{"formula": "Sc₃Ca₂S₆", "sg": "#12", "xc": "LDA", "density of states within about 0.4 eV of the Fermi level [states/eV per atom]": 0.315}
{"formula": "ordered Zn₀.₅Mg₀.₅Se", "sg": "#26", "xc": "GLLB-SC", "electron effective mass [electron masses]": 0.19}
{"formula": "NiAgS₂", "sg": "#194", "xc": "GGA-PBEsol", "reflectance at 589 nm [%]": 50.17, "refractive index at 589 nm": 2.764, "extinction coefficient at 589 nm": 2.832, "refractive index at 193 nm": 1.510, "extinction coefficient at 193 nm": 0.968}
{"formula": "ZnGeP2", "sg": "R3m", "xc": "HSE", "calculated band gap [eV]": 0.00, "observed": "ZnGeP2 (chalcopyrite, I-42d): band gap = 2.2 eV (0 K, direct)"}
{"formula": "Nb8CuNi3", "sg": "C2/m", "xc": "r²SCAN", "formation energy [eV per atom]": -0.07}
{"formula": "H₃Se₂", "sg": "#1", "xc": "PET-OMat-S+D3(BJ) (machine-learned potential)", "volume [Å³ per atom]": 16.6}
{"formula": "La4SbTe3", "sg": "Cmmm", "xc": "r²SCAN", "volume [Å³ per atom]": 34.5}
{"formula": "In5AlN4P2", "sg": "R3", "xc": "PET-OMAD-S (machine-learned potential)", "remark": "without LO-TO splitting", "highest zone-center phonon [cm⁻¹]": 552}
{"formula": "In₂Cu₂NiRhZr₂", "sg": "#115", "xc": "HISS", "calculated band gap [eV]": 0.00}
{"formula": "V₃WO₈", "sg": "#10", "xc": "GGA-PBEsol", "shortest distance from W to its first shell of neighbours [Å]": 1.915, "longest distance from W to its first shell of neighbours [Å]": 2.003}
{"formula": "Ga₄B₃As₇", "sg": "#160", "xc": "PET-OMAD-S+D3(BJ) (machine-learned potential)", "elastic constant C44 [GPa]": 44.97, "Poisson's ratio (Hill average)": 0.258, "Vickers hardness (empirical estimate) [GPa]": 7.600, "longitudinal speed of sound in a polycrystal [km/s]": 5.314, "transverse speed of sound in a polycrystal [km/s]": 3.034, "elastic Debye temperature [K]": 382.1}
{"formula": "carbon dioxide", "sg": "#167", "case": "at 3 GPa", "xc": "rVV10", "remark": "without LO-TO splitting", "highest zone-center phonon [cm⁻¹]": 2330, "observed": "CO2 (alpha-CO2 (cubic), Pa-3): highest zone-centre phonon = 2344 cm⁻¹ (film, 65 K, infrared transmission spectroscopy)"}